Computed values

B1 lithium chloride(110) surface, 10.7 Å film by HSE06@PBE -> calculated bandgap energy 6.38 eV; vs experimental value: bulk LiCl (rock salt, Fm-3m): band gap = 9.4 eV (mostly low-temperature values)
Zr2Te3Se, sheet by HSE -> calculated bandgap energy 0.00 eV
MoSTe (P3m1) by LDA -> calculated bandgap energy 0.00 eV
HgPSe3 (C2/c) by PBE+D3(BJ) -> calculated bandgap energy 0.93 eV
Mg4S3Te (Amm2) by r²SCAN -> calculated bandgap energy 2.21 eV
Ag3Au (P6_3/mmc) by WC -> calculated bandgap energy 0.00 eV
rutile-type silica(100) surface, 10.6 Å film by GLLB-SC -> calculated bandgap energy 8.14 eV; vs experimental value: bulk SiO2 (P42/mnm): optical gap = 8.75 eV (single crystal, 290 K, optical absorption threshold)
HfZrO4 (P21/c), (010) surface, 9.7 Å film by LDA -> calculated bandgap energy 3.93 eV
YS (yttrium monosulfide), (001) thin film, about 11 Å thick, with Sc for the outermost Y by HSE -> calculated bandgap energy 0.00 eV
LiAg2 (P2/m), (001) surface, 20.2 Å film by PBE+D3 -> calculated bandgap energy 0.00 eV
Ti2SrPbO6 (P4/mmm) by GGA-PBE -> calculated bandgap energy 1.89 eV; vs experimental value: Pb0.5Sr0.5TiO3 (alloy): optical gap = 3.55 eV (film)
ordered Al0.75Ga0.25Te (I-42m) by HSE03 -> calculated bandgap energy 0.00 eV